DFT results

At the DFT-HSE06 level, a 2D sheet of HfSe2 shows a computed band gap of 1.32 eV.

At the HSE06@PBE level, CdO4SnZn (Imma, #74) shows a computed band gap of 2.06 eV.

According to PBE+D3, As2GaIn4P3 (R3m, #160) (under biaxial strain of +2.4% in the (0001) plane, other dimensions fixed) has a computed band gap of 0.00 eV.

According to DFT-HSE06, Bi2MgO6Ti (R-3, #148) (under biaxial strain of +1.5% in the (0001) plane, other dimensions fixed) has a computed band gap of 3.76 eV.

At the DFT (LDA) level, LiScCoH5 (P4/nmm) (-3% biaxial strain in the (001) plane) shows a computed band gap of 0.27 eV.

In experiments on PbS (Fm-3m), the band gap is 0.41 eV (bulk). At the DFT-PBE level, galena (PbS) shows a computed band gap of 0.50 eV.

According to DFT-PBE, a 2D sheet of SSe3W2 (under an in-plane biaxial strain of -2%) has a computed band gap of 1.62 eV.

According to rSCAN, TaVO5 (Pm) has a computed band gap of 1.04 eV.

When unstrained CuZn (Pm-3m) is measured, the band gap is 0 eV (metallic, no gap). At the DFT-r2SCAN level, B2 CuZn (biaxial ε∥ = -1.2%, (110) plane) shows a computed band gap of 0.00 eV.

At the LDA (VWN) level, HgMgSe2 (R-3m, #166) shows a computed band gap of 0.00 eV.

Experiment gives BaTiO3 (tetragonal, P4mm) a band gap of 3.3 eV. According to GW (G0W0@PBEsol), BaTiO3 (Amm2) has a computed band gap of 3.67 eV.

According to RPBE, Sr2Te6TiV (P-3m1, #164) has a computed band gap of 0.00 eV.

As measured, unstrained AsGa (sphalerite, F-43m) has a band gap of 1.42 eV (298 K). At the B3LYP level, AsGa (using the GaP cell parameters) shows a computed band gap of 2.46 eV.

According to SCAN, F3N3Ni2Ti2 (R3, #146) has a computed band gap of 1.36 eV.

According to DFT-PBEsol, Al2GaInO6 (Cm, #8) (biaxial ε∥ = +1.5%, (010) plane) has a computed band gap of 2.49 eV.

Measurements on Ga0.75Al0.25As (alloy, F-43m) find a band gap of 1.81 eV (film, 300 K, direct, reflectivity). At the DFT-PBEsol level, AlAs4Ga3 (P-4m2, #115) (biaxial ε∥ = +1%, (001) plane) shows a computed band gap of 0.57 eV.

According to GLLB-SC, AsIS (Pnma, #62) (biaxial ε∥ = -1%, (001) plane) has a computed band gap of 2.22 eV.

According to rev-vdW-DF2, Ge4S2SeTe (Pm, #6) (biaxial ε∥ = -1%, (001) plane) has a computed band gap of 0.19 eV.

Experiment gives unstrained InMo3Te3 (P63/m) a band gap of 0 eV (a metal, no gap). According to DFT-PBEsol, InMo3Te3 (P63/m, #176) (biaxial ε∥ = +1%, (11-20) plane) has a computed band gap of 0.00 eV.

At the DFT-PBEsol level, AlHf2Ni2 (P4/mbm, #127) (biaxial ε∥ = +1.6%, (001) plane) shows a computed band gap of 0.00 eV.

According to DFT-r2SCAN, Sn2CGe (P-4m2) (at 2 GPa) has a computed band gap of 0.00 eV.

According to DFT-HSE06, GaLuO3 (P63/mmc, #194) has a computed band gap of 2.70 eV.

According to revTPSS, C2HfN6Nb7 (Pmm2, #25) (P = 15 GPa) has a computed band gap of 0.00 eV.

Experiment gives MgO3Zn2 (alloy, P63mc) a band gap of 3.99 eV (film, optical transmission). According to HSE06@PBE, MgO3Zn2 (Cm, #8) (ordered, space group Cm, 50% unlike pairs) has a computed band gap of 3.39 eV.

Measurements on unstrained BaZrO3 (Pm-3m) find a band gap of 5.02 eV (powder, diffuse reflectance). According to HSE06@PBE, cubic BaZrO3 (Pm-3m) (+0.5% uniaxial strain along [111]) has a computed band gap of 4.95 eV.

According to DFT-r2SCAN, Ag3Cu2NiSn2 (Amm2, #38) (under biaxial strain of -2.25% in the (010) plane, other dimensions fixed) has a computed band gap of 0.00 eV.

According to r2SCAN+rVV10, Ga4P2AsSb (Cm) (+1.5% shear strain between [100] and [010]) has a computed band gap of 0.20 eV.

According to DFT-r2SCAN, Mn3Te4Zn (P-43m, #215) has a computed band gap of 0.50 eV.

At the HSE06@PBE level, SnGeO4 (P21/c) (-1% biaxial strain in the (001) plane) shows a computed band gap of 2.97 eV.

At the HSE06+D3(BJ) level, LaLuS8Ta2 (Cm, #8) shows a computed band gap of 1.15 eV.

Experiment gives unstrained Al2O3 (hR10, R-3c) a band gap of 8.7 eV (ceramic, >99% purity). According to GW (G0W0@PBE), sapphire (Al2O3) (biaxial ε∥ = -1.2%, (0001) plane) has a computed band gap of 8.82 eV.

At the DFT (LDA) level, CoNiRu2Si8 (C2/m, #12) (under biaxial strain of +2% in the (001) plane, other dimensions fixed) shows a computed band gap of 0.00 eV.